First-principles data

compound	space group	case	theory	result	experiment
tetragonal SnZnCu2S4	No. 82	Bi at the Sn position, 1 in 5	HSE06 hybrid DFT	calculated largest E_g near the Fermi energy 0.831 eV; calculated ε(lowest unoccupied) − ε(highest occupied) 0.450 eV; net μ_spin per cell 1 μ_B; largest single-site spin moment (m_max) 0.144 μ_B	-
ordered chalcopyrite SnZnP2	-	Co at the Zn position, 12.5% Co	GW (G0W0 from r2SCAN)	calculated largest E_g near the Fermi energy 1.029 eV; calculated ε(lowest unoccupied) − ε(highest occupied) 1.029 eV	undoped SnZnP2 (I-42d): band gap 1.45 eV (298 K)
chalcopyrite AlCuSe2	No. 122	Tl at the Al position, 1 in 10	mBJ	calculated largest E_g near the Fermi energy 0.945 eV; calculated ε(lowest unoccupied) − ε(highest occupied) 0.945 eV	undoped AlCuSe2 (chalcopyrite, I-42d): band gap 2.67 eV (298 K)
rhombohedral Ga3InSb4	No. 160	-	HSE06 hybrid DFT	calculated largest E_g near the Fermi energy 0.367 eV; calculated ε(lowest unoccupied) − ε(highest occupied) 0.367 eV	Ga0.75In0.25Sb (alloy, F-43m): band gap 0.5 eV (polycrystal, 300 K, electrical and optical)
rhombohedral Ge2Bi2STe4	No. 160	-	HSE06 hybrid DFT	calculated largest E_g near the Fermi energy 0.911 eV; calculated ε(lowest unoccupied) − ε(highest occupied) 0.911 eV	-
rhombohedral PbFrF3	No. 161	-	SCAN0	calculated largest E_g near the Fermi energy 5.359 eV; calculated ε(lowest unoccupied) − ε(highest occupied) 5.359 eV	-
alpha-MoNiO4	-	Ta at the Mo position (site 1 of 2), 1 in 4	HSE06 hybrid DFT	calculated largest E_g near the Fermi energy 2.943 eV; calculated ε(lowest unoccupied) − ε(highest occupied) 0.000 eV; net μ_spin per cell 7 μ_B; largest single-site spin moment (m_max) 1.706 μ_B	undoped MoNiO4 (C2/m): optical gap 2.81 eV (powder, UV-Vis diffuse reflectance)
AcScO3	Imma	neutral Ac-on-Sc antisite, 30-atom cell	HSE06 hybrid DFT	calculated largest E_g near the Fermi energy 5.163 eV; calculated ε(lowest unoccupied) − ε(highest occupied) 5.163 eV	-
In2AlAs3	P21	-	GGA-PBEsol	calculated largest E_g near the Fermi energy 0.315 eV; calculated ε(lowest unoccupied) − ε(highest occupied) 0.315 eV	-
orthorhombic HgCu2SiS4	No. 31	Ge at the Cu position, 1 in 8	HSE06 hybrid DFT	calculated largest E_g near the Fermi energy 1.342 eV; calculated ε(lowest unoccupied) − ε(highest occupied) 0.000 eV	-
α-V2Zn3O8	-	-	PBEsol0	calculated largest E_g near the Fermi energy 5.012 eV; calculated ε(lowest unoccupied) − ε(highest occupied) 5.012 eV	band gap 2.96 eV (powder, UV-vis absorption edge with integrating sphere)
antifluorite Mg2C	-	Co at the Mg position, 1 in 32	DD-PBE0	calculated largest E_g near the Fermi energy 1.169 eV; calculated ε(lowest unoccupied) − ε(highest occupied) 1.169 eV; net μ_spin per cell 3 μ_B; largest single-site spin moment (m_max) 2.264 μ_B	-